{"compound": "Ag2BaO4", "space_group": "I41/a", "method": "DFT-PBE", "net magnetic moment [μB per atom]": 0.0}
{"compound": "Ba2CuOsO6", "space_group": "I4/mmm", "method": "DFT (r2SCAN)", "net magnetic moment [μB per atom]": 0.3}
{"compound": "CsRbPa2S6", "space_group": "P4/mmm", "method": "r2SCAN+rVV10", "formation energy [eV per atom]": -1.8}
{"compound": "Ni2Mn3F10", "space_group": "C2/m", "method": "r2SCAN+U", "density [g/cm³]": 4.35, "energy above competing phases [meV/atom]": 40}
{"compound": "FrCsPdBr4", "space_group": "Aea2", "method": "r2SCAN+rVV10", "density [g/cm³]": 5.09, "energy above competing phases [meV/atom]": -1}
{"compound": "α-tin", "method": "DFT (r2SCAN)", "density [g/cm³]": 5.57, "energy above competing phases [meV/atom]": 0, "cohesive energy [eV/atom]": 3.26, "states at Fermi level [per eV per atom]": 0.01, "observed": "density = 5.769 g/cm³ (α, 293 K), cohesive energy = 303 kJ/mol (diamond structure)"}
{"compound": "RbPt2O3", "space_group": "R-3m", "method": "DFT-PBE", "volume [Å³ per atom]": 19}
{"compound": "RbWMo2S3", "space_group": "P21/m", "method": "r2SCAN+rVV10", "theoretical band gap [eV]": 0.0}
{"compound": "RbXeF5", "space_group": "Cmc21", "method": "DFT (r2SCAN)", "formation energy [eV per atom]": -1.4}
{"compound": "KMgAs", "space_group": "P4/nmm", "method": "r2SCANh", "formation energy [eV per atom]": -0.9}
{"compound": "Mg12ZrAl16", "space_group": "I-43m", "method": "DFT-PBEsol", "formation energy [eV per atom]": 0.0}
{"compound": "Tm2Au5", "space_group": "C2/m", "method": "DFT-PBE", "density [g/cm³]": 15.65, "energy above competing phases [meV/atom]": 44, "states at Fermi level [per eV per atom]": 0.34}
{"compound": "NaPS3", "space_group": "Cc", "method": "DFT (r2SCAN)", "density [g/cm³]": 2.03, "energy above competing phases [meV/atom]": 8, "cohesive energy [eV/atom]": 3.35}
{"compound": "potassium azide", "space_group": "R-3m", "method": "DFT (r2SCAN)", "volume [Å³ per atom]": 20, "observed": "KN3 (I4/mcm): volume = 16.62 Å³/atom (diffraction)"}
{"compound": "Na2OH6F6", "space_group": "P21/c", "method": "HSE06+D3", "net magnetic moment [μB per atom]": 0.0}
{"compound": "W16O43Cl10", "space_group": "P2", "method": "DFT (r2SCAN)", "formation energy [eV per atom]": -2.1}
{"compound": "AuGaTe2", "space_group": "I-42m", "method": "r2SCAN+rVV10", "formation energy [eV per atom]": -0.2}
{"compound": "ZrTi3Si8", "space_group": "Pmm2", "method": "DFT (r2SCAN)", "formation energy [eV per atom]": -0.6}
{"compound": "W4CuGa2", "space_group": "I4/mmm", "method": "DFT (r2SCAN)", "volume [Å³ per atom]": 15}
{"compound": "LaPtGeH", "space_group": "I41md", "method": "DFT-PBE", "density [g/cm³]": 9.61, "energy above competing phases [meV/atom]": 49, "cohesive energy [eV/atom]": 4.76, "states at Fermi level [per eV per atom]": 0.60}
{"compound": "FrMo3O8", "space_group": "P-3m1", "method": "DFT (r2SCAN)", "formation energy [eV per atom]": -2.1}
{"compound": "RbBr", "space_group": "P63/mmc", "method": "r2SCAN+rVV10", "density [g/cm³]": 2.74, "energy above competing phases [meV/atom]": 94, "cohesive energy [eV/atom]": 3.05, "observed": "RbBr (Fm-3m): density = 3.35 g/cm³ (single crystal, 300 K), cohesive energy = 139.3 kcal/mol"}
{"compound": "Mn3RhPt4", "space_group": "I4/mmm", "method": "DFT (r2SCAN)", "magnetisation μ0M in r2SCAN [T]": 0.36}
{"compound": "iridium trifluoride", "space_group": "R-3c", "method": "hybrid DFT (HSE06)", "theoretical band gap [eV]": 3.2}
{"compound": "Li3CeSb2", "space_group": "P-3m1", "method": "DFT (r2SCAN)", "formation energy [eV per atom]": -1.0}
{"compound": "cobalt orthosilicate", "space_group": "Pmn21", "method": "r2SCAN+U", "formation energy [eV per atom]": -2.1, "observed": "Co2SiO4 (olivine, Pnma): formation enthalpy = -1412 kJ/mol (298.15 K)"}
{"compound": "NbSiSeBr7", "space_group": "C2", "method": "r2SCAN+rVV10", "density [g/cm³]": 4.11, "energy above competing phases [meV/atom]": 31, "cohesive energy [eV/atom]": 3.37}
{"compound": "RbLaHf2O6", "space_group": "Cmmm", "system": "no spin", "method": "r2SCAN+rVV10", "density [g/cm³]": 8.06, "cohesive energy [eV/atom]": 7.11}
{"compound": "Cs3LiPb4", "space_group": "Cmcm", "method": "DFT-PBE", "density [g/cm³]": 5.76, "energy above competing phases [meV/atom]": -8, "cohesive energy [eV/atom]": 2.21}
{"compound": "Li12BaSr4", "space_group": "P-6m2", "method": "DFT (r2SCAN)", "largest atomic moment [μB]": 0.12, "magnetisation [T]": 0.02, "size of the spin polarisation at Fermi level [%]": 0.0, "lead of parallel spins over the best other order [meV per magnetic atom]": 11.2}
{"compound": "Li4CuAlSe4", "space_group": "P21", "method": "hybrid DFT (HSE06)", "theoretical band gap [eV]": 3.4}
{"compound": "Nd5Fe4Ni15B6", "space_group": "P6/mmm", "method": "DFT (r2SCAN)", "density [g/cm³]": 8.23, "energy above competing phases [meV/atom]": 75, "states at Fermi level [per eV per atom]": 0.64}